Calculated properties

| Compound | Symmetry | Case | measured | Theory | Remark | Result |
|---|---|---|---|---|---|---|
| SrHfAs2O8 | P-3m1 | - | - | HSE06 | - | theoretical smallest direct gap 5.836 eV |
| Ga4As2BiP | I-4 | -0.8% biaxial strain parallel to (110) | - | HSE12s | - | theoretical smallest direct gap 0.811 eV; energy relative to the unstrained cell 1.464 meV/atom; mean in-plane stress, positive in tension -1.226 GPa |
| beryllium telluride BeTe | P4_2/mnm | under uniaxial strain of +1% in the [110] direction | unstrained BeTe (F-43m): smallest direct gap 4.2 eV | HSE06 | - | theoretical smallest direct gap 2.940 eV |
| theta-Al2O3 | C2/m | +2.4% uniaxial strain along [100] | unstrained Al2O3 (hR10, R-3c): band gap 8.7 eV (ceramic, >99% purity) | LDA | - | theoretical smallest direct gap 4.808 eV |
| AlB4N5 | I-4 | +4.5% biaxial strain in the (001) plane | - | DSH | - | theoretical smallest direct gap 7.282 eV |
| CaClI | C2/m | under uniaxial strain of -1.5% in the [001] direction | - | HISS | - | theoretical smallest direct gap 5.829 eV |
| BaPdS2O6 | C2/c | using the BaPdSe2O6 cell parameters | - | HSE06 | - | theoretical smallest direct gap 3.171 eV |
| lithium titanium fluoride Li2TiF6 | P-31m | - | - | HSE06 | - | theoretical smallest direct gap 6.981 eV |
| yttrium scandium aluminum nitride YSc5AlN7 | R3m | under uniaxial strain of -3% in the [1-100] direction | - | HSE06 | - | theoretical smallest direct gap 1.856 eV; energy relative to the unstrained cell 12.31 meV/atom; uniaxial stress, positive in tension -11.83 GPa |
| InAlP2 | Pmn21 | - | In0.5Al0.5P (zincblende random alloy, F-43m): smallest direct gap 2.6 eV (film, low-temperature optical absorption) | RS-DDH | - | theoretical smallest direct gap 2.245 eV |
| tantalum oxide Ta2O5 | Pmmn | -3% biaxial strain parallel to (001) | unstrained Ta2O5 (Amm2): band gap 4.0 eV (powder, diffuse reflectance) | HSE03 | - | theoretical smallest direct gap 4.825 eV |
| mercury molybdenum oxide HgMoO4 | C2/c | +2.4% (100) biaxial strain, out-of-plane dimension fixed | - | DD-RSH-CAM | - | theoretical smallest direct gap 4.927 eV |
| AlBN2 | Pm | under uniaxial strain of -1% in the [100] direction | - | GLLB-SC | - | theoretical smallest direct gap 4.824 eV |
| Bi4SOSe2Cl4 | Cm | +4.5% strain along the [001] axis, no transverse cell relaxation | - | r²SCAN+D3(BJ)+SOC | - | theoretical smallest direct gap 1.280 eV |
| bismuth gallium selenide BiGaSe3 | R3m | - | - | HSE06+D3(BJ) | - | theoretical smallest direct gap 0.981 eV |
| scandium selenide Sc2Se3 | C2/m | - | Sc2Se3 (Fddd): band gap 2.13 eV | HSE06 | - | theoretical smallest direct gap 2.164 eV |
| barium strontium titanium oxide BaSr2Ti3O9 | P4/mmm | - | - | HSE06 | - | theoretical smallest direct gap 3.585 eV |
| In3AlAs2Sb2 | Cmm2 | - | - | CAM-B3LYP | - | theoretical smallest direct gap 2.783 eV |
| K2CdBr2Cl2 | C2/m | -1.5% biaxial strain parallel to (001) | - | PBEsol | - | theoretical smallest direct gap 3.506 eV |
| Cd6S5Se | P-3m1 | - | - | HSE03 | - | theoretical smallest direct gap 0.848 eV |
| Ga2SeTe2 | Cc | -1% biaxial strain parallel to (010) | unstrained Ga2SeTe2 (defect zincblende with ordered vacancy planes, F-43m): band gap 1.22 eV (optical transmission and reflectance) | HSE06 | - | theoretical smallest direct gap 1.943 eV |
| Tl2Ga2Se3Te | R3m | - | - | LDA+SOC | doubtful: the gap is so narrow that the bands may be crossed or inverted | theoretical smallest direct gap 0.065 eV |
| RbSnH | P21/m | on the lattice of KSnH | - | PBEsol+SOC | - | theoretical smallest direct gap 0.602 eV |
| Sn3GeTe4 | Pm | - | - | HSE06 | - | theoretical smallest direct gap 0.903 eV |
| Y2BiSbSe6 | Pm | - | - | r2SCAN | - | theoretical smallest direct gap 1.038 eV |
| indium aluminum oxide InAlO3 | R3m | - | - | PBEsol+D3(BJ) | - | theoretical smallest direct gap 2.357 eV |
| sodium aluminum sulfide NaAlS2 | C2 | - | - | mTASK | - | theoretical smallest direct gap 6.957 eV |
| indium tin fluoride In2SnF4 | I4/mmm | - | - | MS0 | - | theoretical smallest direct gap 2.230 eV |
| scandium gallium aluminum nitride Sc2GaAl2N5 | R3m | - | - | HSE06 | - | theoretical smallest direct gap 2.788 eV; hole mass (harmonic mean over directions) 0.713 m_e; shear modulus (Hill average) 161.8 GPa; Young's modulus (Hill average) 397.2 GPa; elastic constant C11 496.1 GPa; elastic constant C12 138.4 GPa |
| zirconium selenide ZrSe2 | R-3m | - | ZrSe2 (P-3m1): smallest direct gap 1.61 eV | r2SCAN | - | theoretical smallest direct gap 1.392 eV |
| calcium beryllium nitride CaBe2N2 | I4/mcm | - | - | LDA | - | theoretical smallest direct gap 2.586 eV |
| titanium osmium telluride TiOsTe | F-43m | using the TiFeTe cell parameters | - | DD-r²SCANH | - | theoretical smallest direct gap 2.145 eV |